Simulation summary

Crystal  Symmetry  System  Theory  Remark  Polycrystalline longitudinal elastic wave velocity v_l [km/s]  Transverse wave speed c_T in a polycrystalline solid [km/s]  Elastic Debye temperature θ_D [K]  observed
Au  Fm-3m  -  PET-OMat-S (machine-learned potential)  -  2.722  0.389  50.62  longitudinal speed of sound = 3.24 km/s (polycrystal, 295 K), transverse speed of sound = 1190 m/s (fcc), Debye temperature = 170 K (approximate)
cubic CsHgCl3  #221  -  PBE+D3  -  3.256  1.648  175.3  -
c-zirconium oxide  -  -  PET-OMat-S (machine-learned potential)  -  7.835  4.136  615.9  ZrO2 (phase not stated): longitudinal speed of sound = 7020 m/s (ceramic, sample density 5.70 g/cm3), transverse speed of sound = 3660 m/s (ceramic, sample density 5.70 g/cm3)
strontium disilicide (SrSi2)  #213  -  PET-OMAD-S (machine-learned potential)  -  5.335  2.976  348.0  Debye temperature = 380 K (polycrystal, from elastic constants, quoted from Hashimoto et al.)
Cu3Au-type MnZn3  -  -  DFT-r2SCAN  not the ground state; doubtful  4.462  2.418  334.6  -
cubic cesium tin triiodide  -  -  PET-OMat-S (machine-learned potential)  -  2.494  1.302  117.8  -
osmium(IV) sulfide (OsS2)  #205  on the lattice of FeS2  DFT-PBE  -  7.484  4.042  569.0  -
B2 TaW  -  -  PET-OMat-S (machine-learned potential)  -  4.276  1.928  251.3  -
TiSi3Ge4  #215  -  PET-OMat-S (machine-learned potential)  -  5.024  2.532  296.6  -
niobium mononitride (NbN)  #225  -  MACE-MPA-0 (machine-learned potential)  -  7.219  2.812  426.6  Debye temperature = 363 K (calorimetric, heat capacity); NbN (hexagonal epsilon-NbN, P63/mmc): longitudinal speed of sound = 8.77 km/s (ceramic, 300 K, ultrasonic interferometry), transverse speed of sound = 4.91 km/s (ceramic, 300 K, ultrasonic interferometry)
open-framework Si (Si24)  Cmcm  -  GFN1-xTB (tight binding)  -  7.688  4.119  476.6  Si (Fd-3m): longitudinal speed of sound = 8.97 km/s, transverse speed of sound = 5.84 km/s; Si (diamond, Fd-3m): Debye temperature = 647 K (0 K)
cubic SrTaO3  -  -  MACE-MPA-0 (machine-learned potential)  -  5.951  3.015  423.7  -
BaSrHfGeO6  #216  -  MACE-MPA-0 (machine-learned potential)  -  6.329  3.686  516.9  -
TiRu  #221  on the lattice of ZrRu  PET-OMAD-S (machine-learned potential)  -  5.117  2.972  383.1  -
Ti2CrPt  #225  on the lattice of Ti2MoPt  PET-OMat-S (machine-learned potential)  -  4.983  2.646  352.8  -
Sr2TiNbO6  #225  -  MACE-MPA-0 (machine-learned potential)  -  7.389  4.111  580.4  -
niobium metal (Nb)  -  -  MEAM (force field)  -  5.018  1.931  248.8  longitudinal speed of sound = 4.92 km/s (polycrystal, 293 K), transverse speed of sound = 2092 m/s (293 K), Debye temperature = 265 K (calorimetric, fit at T near theta/2)
rock-salt vanadium mononitride  -  -  PET-MAD-S 1.6 (machine-learned potential)  -  8.283  4.173  678.8  Debye temperature = 527 K (NaCl type, 298 K, diffraction, X-ray Debye-Waller factors)
Ba2SbTaO6  #225  -  MACE-MPA-0 (machine-learned potential)  -  5.334  2.675  355.2  -
wolfram (W)  -  -  PET-OMat-S (machine-learned potential)  -  5.052  2.740  359.9  longitudinal speed of sound = 5.41 km/s (bulk (plate) velocity, drawn), transverse speed of sound = 2.9 km/s, Debye temperature = 310 K (3-layer polytype, calorimetric, Debye curve fitted where Cm = half of 3R)
inverse perovskite Ca3PbO  -  at 1 GPa  DFT-PBEsol  doubtful  4.854  2.970  349.4  -
Al  Fm-3m  -  DFT-r2SCAN  -  7.398  4.032  532.9  longitudinal speed of sound = 6.4 km/s (isotropic material), transverse speed of sound = 3.12 km/s (298 K, isotropic medium value), Debye temperature = 375 K
ordered AlP0.75As0.25  #38  -  DFT-PBEsol  -  7.220  4.027  483.6  -
CoSb3  Im-3  -  SevenNet-0 (machine-learned potential)  -  3.813  1.627  190.4  longitudinal speed of sound = 4.65 km/s (skutterudite, 298 K, 95% dense), transverse speed of sound = 2788 m/s, Debye temperature = 307 K (skutterudite, 298 K, from elastic constants, 99.5% dense)